Calculated properties

- KTiF5 (Imma): DFT-PBEsol calculated bandgap 4.57 eV
- Gd3TlC (Pm-3m): DFT (r2SCAN) largest atomic magnetic moment 7.00 μB, volume magnetization μ0M 0.00 T, magnitude of the spin polarization at the Fermi level 0.0 %, energy change from FM to the most stable non-FM ordering -16 meV per magnetic atom
- As2SeS2 (Cmc21): r²SCAN+rVV10 wavenumber of the lowest optical phonon at the Γ point 42 cm-1, highest Γ-point phonon frequency including LO–TO splitting 381 cm-1
- Ti2Nb2As3 (I2_13): DFT (r2SCAN) V/N 16.8 Å³ per atom
- Ba4Fe3TiO12 (Im-3): DFT (r2SCAN) energy change from FM to the most stable non-FM ordering 10 meV per magnetic atom
- lead selenohypodiphosphate (Pb2P2Se6) (P2_1/c): hybrid DFT (HSE06) calculated bandgap 2.40 eV [measured: band gap 1.88 eV]
- K3CuZn2As3 (P-62m): r²SCAN+rVV10 net magnetization 0.00 Bohr magnetons per atom
- KPH2 (P2_1/m): G0W0 from r²SCAN, before the exciton calculated G0W0 band gap without excitonic effects 4.43 eV
- Sr2LaInS4 (P4/nmm): DFT (r2SCAN) calculated bandgap 0.00 eV
- Fe6O7 (R3): r²SCAN+U V/N 11.9 Å³ per atom
- KCuFeSe2 (I-4m2): DFT (r2SCAN) largest atomic magnetic moment 3.18 μB, volume magnetization μ0M 0.00 T, energy change from FM to the most stable non-FM ordering -26 meV per magnetic atom
- ordered K0.5Na0.5NiF3 (Fm-3m): DFT-PBE ΔHf -2.15 eV/atom
- LiCu2Sn (P63/mmc): DFT (r2SCAN) crystal density 7.00 g/cm³, E_hull (compound itself excluded from the hull) 15 meV per atom, cohesive energy 3.34 eV/atom, DOS at the Fermi level 0.21 per eV per atom
- La13Rh4Sb9Te4 (R3): DFT (r2SCAN) crystal density 6.63 g/cm³, E_hull (compound itself excluded from the hull) 13 meV per atom, cohesive energy 4.95 eV/atom, DOS at the Fermi level 0.05 per eV per atom
- U3O8 (Cmmm): r²SCAN+U net magnetization 0.00 Bohr magnetons per atom
- CoMnFeO4 (C2/c): r²SCAN+U calculated smallest direct band-gap energy Eg,dir 1.11 eV
- Mn2FeSn3 (Cmmm): DFT-PBE net magnetization 1.00 Bohr magnetons per atom
- Ba3CrS5 (I4/mcm): DFT-PBE crystal density 4.20 g/cm³, E_hull (compound itself excluded from the hull) 15 meV per atom, cohesive energy 4.42 eV/atom
- KCoTeCl (P4/nmm): r²SCAN+rVV10 net magnetization 0.00 Bohr magnetons per atom
- Y3Ni2PtAl3 (P-62m): DFT (r2SCAN) crystal density 6.50 g/cm³, E_hull (compound itself excluded from the hull) 47 meV per atom, cohesive energy 5.00 eV/atom, DOS at the Fermi level 0.81 per eV per atom
- Os4Ir (R3m): DFT (r2SCAN) K0 420 GPa [measured: Ir0.2Os0.8 (alloy, P63/mmc): bulk modulus 420 GPa (synchrotron powder XRD in a diamond anvil cell)]
- K2LaClF4 (P4/mmm): DFT (r2SCAN) net magnetization 0.00 Bohr magnetons per atom
- Mg3B2N4 (Ccce): DFT (r2SCAN) net magnetization 0.00 Bohr magnetons per atom
- ThNi8BeSi4 (Ima2): DFT (r2SCAN) ΔHf -0.61 eV/atom